Co3N (P6322), -1% biaxial strain in the (11-20) plane; GGA-PBEsol; mean atomic volume: 9.1 A^3/atom
rhombohedral KScIn2Br6 (potassium scandium indium bromide) (R3, No. 146), R3 order with 70% unlike pairs; HSE06; mean atomic volume: 37.4 A^3/atom
tetragonal Nb2TaVGe4Sb4 (I4mm, No. 107); GGA-PBEsol; mean atomic volume: 18.3 A^3/atom
cubic K2NaUBr6 (potassium sodium uranium bromide) (Fm-3m, No. 225); GGA-PBEsol; mean atomic volume: 36.3 A^3/atom
trigonal Ga2TeS (P3m1, No. 156), P3m1 order with 17% unlike pairs; r2SCAN+D3(BJ); mean atomic volume: 25.8 A^3/atom
C10H4Cl4N2O2 (C2/c), at 4.5 GPa; LDA (remark: doubtful: it relaxed to a cell whose proportions differ from the given one's by over 8%); mean atomic volume: 10.4 A^3/atom [experiment: C10H4Cl4N2O2 (C2/c) at ambient pressure: volume 13.57 Å³/atom (173 K, diffraction)]
tetragonal CSe2 (P42/mnm, No. 136); LDA; mean atomic volume: 26.4 A^3/atom
rhombohedral Ba-Ca-Rh-Cu compound BaCa3Rh6Cu2 (R3m, No. 160); MACE-MPA-0 (machine-learned potential); mean atomic volume: 18.7 A^3/atom